Calculated properties

crystal	symmetry	system	method	remark	result	expt.
Ta4AuC2S	P-6m2	-	MACE-MPA-0 (machine-learned potential)	doubtful: it relaxed to a cell whose proportions differ from the given one's by over 8%	volume 14.4 Å3/atom	-
SnCoLa3	Pm-3m, no. 221	+1.6% (111) biaxial strain, out-of-plane dimension fixed	r2SCAN+rVV10	-	theoretical energy band gap 0.00 eV	-
KLuS2 (potassium lutetium sulfide)	R-3m, no. 166	-	HSE06	-	theoretical energy band gap 3.38 eV	optical gap 4.03 eV (at room temperature, by photoluminescence excitation, on Eu-doped single-crystalline platelets)
NaBaAgPbSe4	I-4	-	GGA-PBEsol	-	heat of formation -0.80 eV atom⁻¹	-
Al2Ga3As4Sb	R3m, no. 160	-	r²SCAN	-	lowest ω_opt(Γ) (< 0 if imaginary) 40.89 cm⁻¹	-
RhBaGeSi2	I4mm, no. 107	-	LDA+SOC	-	N(E) within ~0.2 eV of EF 0.388 states/eV per atom	-
Ta4TiZr3Si4	I4mm, no. 107	-	r2SCAN-L	-	N(E) within ~0.4 eV of EF 0.463 states/eV per atom; mixing energy relative to ZrTaSi and TiTaSi in the P4/nmm structure 12.42 meV/atom	-
Au3Rb2KCs3I3	Cm, no. 8	-	r2SCAN+D3(BJ)	-	heat of formation -1.07 eV atom⁻¹	-
Na3TeF	Pm-3m, no. 221	+3.6% [111] uniaxial strain, lateral dimensions fixed	EV93	-	average high-frequency dielectric constant 3.858; directionally averaged long-wavelength refractive index 1.964; birefringence Δn (ne − no) 0.024	-
CuNb2CS2	P3m1, no. 156	biaxially strained by -1.5% in the (11-20) plane	HSE06	-	lowest ω_opt(Γ) (< 0 if imaginary) 93.72 cm⁻¹	-
GeSi3O8	Cmmm, no. 65	-	PET-OMAD-S (machine-learned potential)	-	incompressibility 269 GPa	-
TiSi3O8	Cmmm, no. 65	-	vdW-DF2	-	theoretical energy band gap 1.64 eV	-
PdSiTe	F-43m, no. 216	-	HISS+SOC	-	N(E) within ~0.2 eV of EF 0.097 states/eV per atom	-
ZnCoLu	Imma, no. 74	-	HSE06	-	lowest ω_opt(Γ) (< 0 if imaginary) 34.68 cm⁻¹	-
Ti3Ta4	P6/mmm, no. 191	in the unit cell of Ta4V3	HSE06	-	N(E) within ~0.2 eV of EF 1.068 states/eV per atom	-
In4Se3S	R3m, no. 160	under 0.5 GPa pressure	HSE06+D3(BJ)	-	volume 27.0 Å3/atom	-
LiHfPtAl	F-43m	-	GGA-PBEsol	without LO-TO splitting	top zone-centre optical mode 417 cm⁻¹	-
TiMoS3Se	P3m1	+0.75% uniaxial strain along [11-20]	rVV10	-	theoretical energy band gap 0.00 eV	-
YNiO3 (yttrium nickelate)	R-3c, no. 167	-	MS1	-	N(E) within ~0.2 eV of EF 0.334 states/eV per atom	-
Rb2Zn2AsSb	P-6m2	-	GGA-PBEsol	-	heat of formation -0.36 eV atom⁻¹	-
Al2Ga2SbAs3	Pmm2	+1.5% biaxial strain in the (001) plane	GFN1-xTB (tight binding)	without LO-TO splitting	top zone-centre optical mode 346 cm⁻¹	-
D019 Co3W	-	biaxially strained by +1.5% in the (10-10) plane	r²SCAN	-	theoretical energy band gap 0.00 eV	-
SnSiO4	I-4, no. 82	biaxially strained by +4.5% in the (001) plane	GGA-PBEsol	without LO-TO splitting	top zone-centre optical mode 942 cm⁻¹	-
SiTeS	I2_12_12_1, no. 24	-	LDA	-	heat of formation -0.34 eV atom⁻¹	-